| compound | symmetry | functional | average volume per atom [A^3/atom] | experiment |
|---|---|---|---|---|
| Sr2Rh4PdSb3 | P-4m2 | r2SCAN | 21.2 | - |
| Cu2P8Se3I2 | Pbcm | r²SCAN+rVV10 | 25.9 | - |
| Ce6WO12 | R-3 | r²SCAN+U | 15.2 | - |
| Cd2MnPuO6 | R-3 | r²SCAN+U | 12.6 | - |
| CZTS | P-42m | r2SCAN | 19.8 | Cu2ZnSnS4 (I-4): volume 20.02 Å³/atom (293 K, diffraction) |
| Cu2AuZn8 | Imm2 | r2SCAN | 14.1 | - |
| Zr2Ru12P7 | P-6 | r2SCAN | 13.8 | - |
| Rb2Pd2NpSe4 | C2/m | r²SCAN+rVV10 | 26.7 | - |